When a sheet of SnO is calculated with PBEsol, the electron affinity is 2.53 eV. We ran RPBE on AlInPSb(11-20) surface (#160) (film thickness 6.3 Å) (remark: doubtful: the gap is so narrow that the bands may be crossed or inverted) and found that its calculated band gap is 0.13 eV. When Ga substituting for Hg (site 1 of 2) in MgHg4Te5 (F222) (1 in 12) is calculated with PBEsol, the lattice constant a is 6.505 Å, the lattice constant b is 6.508 Å, the lattice constant c is 32.28 Å, the mean distance from the doped site to its 4 nearest neighbours is 2.686 Å and the change in volume per atom is -0.284 %. When Ga2InScN4 (#6) is calculated with r2SCAN, the mean electronic relative permittivity is 6.175. When SnPbSTe (#160) is calculated with PET-MAD-S 1.6 (machine-learned potential) (remark: without LO-TO splitting), the highest zone-center phonon frequency is 162 cm⁻¹. When GaAl3N4 (alloy, P63mc) is measured, the band gap is 5.2 eV (film, doped, 295 K, photoluminescence). When GaAl3N4 (#215) is calculated with HSE06@PBE, the calculated band gap is 4.63 eV. When FeNi(10-11) surface (#166) (film thickness 6.4 Å) is calculated with r2SCAN (remark: doubtful: it includes the strain energy of another functional's geometry), the surface energy is 2.31 J/m². When Y2TaNbO8 (P2) is calculated with MACE-MPA-0 (machine-learned potential), the transverse speed of sound in a polycrystal is 3.124 km/s and the elastic Debye temperature is 445.5 K. We ran PBE on LuYN2(110) surface (#123) (film thickness 9.5 Å) and found that its calculated smallest direct gap is 0.196 eV. We ran PET-MAD-S 1.6 (machine-learned potential) on AlTa2TiC2 (#156) and found that its shear modulus (Hill average) is 112.6 GPa, its Young's modulus (Hill average) is 269.7 GPa, its elastic constant C11 is 298.7 GPa, its elastic constant C12 is 79.05 GPa, its elastic constant C13 is 93.70 GPa and its elastic constant C33 is 218.4 GPa. When AlSc2N3(10-10) surface (#164) (film thickness 8.1 Å) is calculated with LDA (remark: doubtful: it includes the strain energy of another functional's geometry), the surface energy is 3.47 J/m². We ran PBE on SnSiO4 (C2221) and found that its hole mass (harmonic mean over directions) is 4.204 m_e, its shear modulus (Hill average) is 17.37 GPa, its Young's modulus (Hill average) is 36.13 GPa and its highest zone-centre vibration of the computed cell is 1022 cm⁻¹.